Task: estimate the HSE06 result for hexagonal lanthana (+1.5% uniaxial strain along [11-20]).
Answer: calculated Eg (direct) 5.448 eV
In experiments on La2O3 (C-form, Ia-3), the optical gap is 5.6 eV (film, onset of strong absorption, UV absorption edge).

Q: What does evGW@r2SCAN give for K2AlH5 [P4/mmm]?
A: The calculated Eg (direct) is 6.130 eV.

Task: estimate the GW (G0W0@PBEsol) result for beryllium sulphate [I-4] (at 4.5 GPa).
Answer: calculated Eg (direct) 11.09 eV

Q: What does PBEsol give for Be2Se5SnZn2 [Imm2]?
A: The calculated Eg (direct) is 0.544 eV.

Task: estimate the BLYP result for Mg3Nb2O8 [C2/m].
Answer: calculated Eg (direct) 4.353 eV

Task: estimate the evGW0@PBEsol result for orthorhombic lanthanum yttrium oxide (+2.4% biaxial strain in the (001) plane, other dimensions held).
Answer: calculated Eg (direct) 7.791 eV

Q: What does r²SCAN give for B1 barium monoxide (-0.5% biaxial strain in the (110) plane)?
A: The calculated Eg (direct) is 2.322 eV.
Experiment gives unstrained BaO (NaCl type, Fm-3m) a smallest direct gap of 3.98 eV (single crystal, 2 K, direct gap at X point).

Q: What does HSE06 give for Al2As2BP [P3m1] (at 12 GPa)?
A: The calculated Eg (direct) is 1.429 eV.

Task: estimate the r2SCAN+rVV10 result for zinc-blende boron nitride.
Answer: calculated Eg (direct) 9.535 eV
Experimentally, BN (hexagonal (layered), P63/mmc) has a smallest direct gap of 6.42 eV (film, 300 K, photocurrent excitation spectroscopy).

Task: estimate the GW (G0W0@r2SCAN) result for Br3Cs2FH2 [Fmm2].
Answer: calculated Eg (direct) 6.759 eV

Task: estimate the PBEsol result for β-aluminium titanate [Cmcm] (-0.75% biaxial strain in the (100) plane).
Answer: calculated Eg (direct) 3.268 eV

Q: What does rMS-RPBEl give for Mg2O5Te [Cmcm]?
A: The calculated Eg (direct) is 2.477 eV.

Task: estimate the HSE06+D3 result for monoclinic arsenic tritelluride (+2% biaxial strain in the (001) plane).
Answer: calculated Eg (direct) 0.785 eV, E_strained − E_unstrained 3.826 meV atom⁻¹ and mean biaxial stress (tension positive) 1.049 GPa
When unstrained As2Te3 (monoclinic, C2/m) is measured, the band gap is 1.0 eV (0 K).

Q: What does DSH give for IGZO [R3m] (at 8 GPa)?
A: The calculated Eg (direct) is 4.407 eV.
As measured, InGaZnO4 (R-3m) at ambient pressure has a band gap of 3.5 eV (single crystal).

Q: What does HSE12s give for B2AsSb [R3m]?
A: The calculated Eg (direct) is 2.109 eV.

Q: What does HSE06 give for Cs2ScLuS4 [P-3m1]?
A: The calculated Eg (direct) is 3.685 eV.

Task: estimate the SCAN result for Ba3SSe2 [Immm].
Answer: calculated Eg (direct) 2.587 eV

Q: What does DD-RSH-CAM give for F6SrTe [C2/m]?
A: The calculated Eg (direct) is 8.757 eV.

Task: estimate the HSE06 result for Lu6O12Te [R-3] (on the lattice of Y6TeO12).
Answer: calculated Eg (direct) 4.678 eV

Q: What does PBEsol give for CCaFNaO3 [P-6m2]?
A: The calculated Eg (direct) is 3.899 eV.

Task: estimate the GW (G0W0@PBEsol) result for Cs3LiRb2Sb2 [R-3m].
Answer: calculated Eg (direct) 1.786 eV

Q: What does HSE06 give for Zn4STe3 [R3m]?
A: The calculated Eg (direct) is 1.387 eV.

Task: estimate the TPSSh result for Br6PRb [C2/m] (+1.5% biaxial strain in the (001) plane).
Answer: calculated Eg (direct) 1.532 eV

Task: estimate the HISS+SOC result for RbAu2PTe4 [I222].
Answer: calculated Eg (direct) 1.442 eV and directional harmonic mean hole mass ⟨1/mh*⟩⁻¹ 0.599 m_0